Computed values

Cd₂Mn₂SeTe₃ (P3m1) by PBEsol+SOC (remark: not the ground state) => max. atomic spin moment m_s 4.347 μB, maximum magnitude of the site-projected orbital moment 0.022 μB
CaNi₄O₈ (R-3m), +1.5% biaxial strain in the (0001) plane by HSE06 hybrid DFT => max. atomic spin moment m_s 1.704 μB
O₂SrV (R-3m), on the lattice of CaVO2 by LAK => max. atomic spin moment m_s 2.525 μB
GeCu2O4 (C2/c) by DFT (PBEsol) => max. atomic spin moment m_s 0.562 μB [measured: GeCu2O4 (I41/amd): ordered moment = 0.89 μB (for Cu, 2 K, neutron powder diffraction)]
As₂CoO₆ (P-31m) by r2SCAN+rVV10 (remark: not the ground state) => max. atomic spin moment m_s 2.693 μB [measured: ordered moment = 2.66 μB (for Co, low-temperature neutron powder diffraction)]
nickel oxide (NiO) (R-3m) by DFT (PBEsol) => max. atomic spin moment m_s 1.306 μB [measured: ordered moment = 1.8 μB (NaCl type, rhombohedrally distorted, for Ni)]
F₆MoSr (P312) by rSCAN => max. atomic spin moment m_s 1.731 μB
Ag₄CeLaY₆ (I4/mmm) by PBEsol+SOC => max. atomic spin moment m_s 0.557 μB, maximum magnitude of the site-projected orbital moment 0.318 μB, energy of mixing ΔE_mix (reference states: LaY₃Ag₂ and CeY₃Ag₂, both in space group P4/mmm) 7.474 meV per atom
CaF₆Mn (R-3m), on the lattice of SrMnF6 by vdW-DF-C09 => max. atomic spin moment m_s 2.648 μB
plutonium trichloride (PuCl₃) (P6₃/m) by WC => max. atomic spin moment m_s 4.862 μB
HfPtReSe₆ (P3m1), on the lattice of HfZrPtSe6 by HSEsol (remark: doubtful: a missing or small moment may come from starting with too little spin, or none) => max. atomic spin moment m_s 0.009 μB
S₂Te₂TiW (P-6m2), +2% uniaxial strain along [11-20] by r2SCAN+rVV10 => max. atomic spin moment m_s 0.098 μB, strain energy 3.685 meV per atom, stress along the uniaxial loading direction (positive for tension) 2.624 GPa
1T-VSe2 (P-3m1), +1.5% shear strain between [1-100] and [11-20] by HISS (remark: doubtful: the cells may be in different spin or electronic states, so their differences needn't come from the stated change) => max. atomic spin moment m_s 1.529 μB
Ce₂FeKO₆ (R-3) by PBEsol+SOC (remark: doubtful: the run may have ended in a false, metastable or unconverged electronic or spin state) => max. atomic spin moment m_s 1.150 μB, maximum magnitude of the site-projected orbital moment 0.554 μB
nickel carbodiimide (NiCN₂) (Cmcm) by PBEsol+SOC => max. atomic spin moment m_s 0.996 μB, maximum magnitude of the site-projected orbital moment 0.081 μB
F₆NiZr (Fm-3m), +1.5% biaxial strain in the (001) plane by r2SCAN meta-GGA => max. atomic spin moment m_s 1.786 μB, strain energy 5.144 meV per atom, mean in-plane normal stress in the tension-positive convention 3.284 GPa